Formula, Space group, Case, measured, Method, Remark, Polycrystalline longitudinal sound velocity [km/s], Aggregate shear-wave velocity VS [km/s], Elastic Debye temperature θD [K]
dipalladium silicide, #225, -, "Pd2Si (P-62m): Debye temperature = 337 K (calorimetric, low-temperature specific heat)", PET-OMat-S (machine-learned potential), -, 4.887, 2.026, 272.9
antifluorite dimagnesium germanide, #225, constrained to the Mg2Si lattice, "unstrained Mg2Ge (Fm-3m): Debye temperature = 492 K (single crystal, from elastic constants)", PET-OMAD-S (machine-learned potential), -, 5.700, 3.447, 410.7
Pt3Au, #221, -, -, EAM (force field), -, 3.861, 1.476, 199.9
half-Heusler YNiBi, -, -, -, DFT-PBEsol, -, 4.250, 2.465, 291.8
cubic caesium tin bromide, #221, -, -, PET-MAD-S 1.6+D3(BJ) (machine-learned potential), -, 2.930, 1.535, 151.0
δ-niobium(III) nitride, -, -, "Debye temperature = 363 K (calorimetric, heat capacity); NbN (hexagonal epsilon-NbN, P63/mmc): longitudinal speed of sound = 8.77 km/s (ceramic, 300 K, ultrasonic interferometry), transverse speed of sound = 4.91 km/s (ceramic, 300 K, ultrasonic interferometry)", AM05, -, 7.815, 4.007, 611.5
sulvanite Cu3NbS4, P-43m, -, -, PET-MAD-S 1.6 (machine-learned potential), -, 4.299, 2.555, 306.4
inverse perovskite Ba3PbO, -, -, -, CHGNet 0.3.0 (machine-learned potential), -, 2.689, 1.204, 124.6
La4SbAs3, #221, -, -, PET-MAD-S 1.6 (machine-learned potential), -, 4.255, 2.560, 269.2
Al2Ni, Fm-3m, on the lattice of Al2Cu, -, MACE-MPA-0 (machine-learned potential), -, 6.013, 3.491, 456.3
L12 ScIn3, -, -, -, PET-OMAD-S (machine-learned potential), -, 3.657, 1.899, 225.9
BAlSb2, #115, -, -, DFT-PBE, "doubtful: the k-mesh, or the interpolation on it, may be too coarse", 4.830, 2.715, 312.4
Co, Fm-3m, -, "Debye temperature = 410 K (cubic); Co (P63/mmc): transverse speed of sound = 3000 m/s; Co (fcc + hcp): longitudinal speed of sound = 5.749 km/s (polycrystal, cast, mixed 33% fcc and 67% hcp)", MACE-MPA-0 (machine-learned potential), -, 6.216, 3.428, 513.0
zirconium(IV) carbide, #225, constrained to the ZrN lattice, "unstrained ZrC (Fm-3m): longitudinal speed of sound = 8.24 km/s (298 K), Debye temperature = 587 K (diffraction)", SevenNet-0 (machine-learned potential), -, 8.922, 4.965, 713.3
zirconium dialuminide, #227, -, -, PET-MAD-S 1.6 (machine-learned potential), -, 7.260, 4.637, 585.2
In2PAs, #156, -, -, DFT-PBEsol, "doubtful: the k-mesh, or the interpolation on it, may be too coarse", 4.152, 2.165, 241.1
Li3SrGaTe4, P-43m, -, -, SevenNet-0+D3(BJ) (machine-learned potential), -, 3.046, 1.562, 166.2
ZnCo2Te4, #227, -, -, PET-OMat-S (machine-learned potential), -, 3.774, 2.002, 232.0
B2 ruthenium monosilicide, -, -, -, PET-MAD-S 1.6 (machine-learned potential), -, 6.796, 3.857, 551.9
rock salt caesium iodide, -, -, "CsI (CsCl type, Pm-3m): longitudinal speed of sound = 2.225 km/s (286 K, Hill average of single-crystal elastic constants, ultrasonic pulse), transverse speed of sound = 1.276 km/s (286 K, Hill average from single-crystal constants, ultrasonic pulse); CsI (Pm-3m): Debye temperature = 124 K (single crystal, calorimetric, specific heat at 1.7-20 K)", PET-OMAD-S+D3(BJ) (machine-learned potential), -, 2.051, 1.000, 89.77
Zn4Te3Se, P-43m, -, -, PET-OMat-S+D3(BJ) (machine-learned potential), -, 3.748, 1.944, 216.6
VIrSi, #216, -, -, DFT (LDA), -, 5.802, 2.858, 386.1
Fe3Au, Pm-3m, -, -, PET-OMat-S (machine-learned potential), -, 3.990, 1.859, 262.4
κ-carbide Co3AlC, -, -, -, DFT-PBE, -, 7.463, 4.073, 621.9
PtIn4, #229, -, -, DFT (LDA), -, 3.615, 1.818, 210.1
Ge2Ta2O7, #227, -, -, MACE-MPA-0 (machine-learned potential), -, 5.984, 3.355, 470.3
Al3P2As, Imm2, -, -, DFT-PBE, -, 7.048, 4.072, 482.0
gold, -, -, "longitudinal speed of sound = 3240 m/s (293 K, hard drawn), transverse speed of sound = 1.2 km/s (approximate), Debye temperature = 162 K (fcc)", EAM (force field), -, 3.379, 1.258, 165.9
SnH2, #225, -, -, PET-MAD-S 1.6 (machine-learned potential), -, 3.576, 1.467, 212.0
Cu3Au-type Pt3Sn, -, -, -, CHGNet 0.3.0 (machine-learned potential), -, 3.781, 0.876, 116.5
L21 CrFe2Al, -, -, -, SevenNet-l3i5 (machine-learned potential), -, 6.310, 2.917, 434.8
NaCl-type gallium monophosphide, -, -, "GaP (F-43m): longitudinal speed of sound = 6.32 km/s (298 K), transverse speed of sound = 3.75 km/s; GaP (cubic, F-43m): Debye temperature = 445 K (300 K)", PBE+D4, -, 5.443, 2.754, 360.5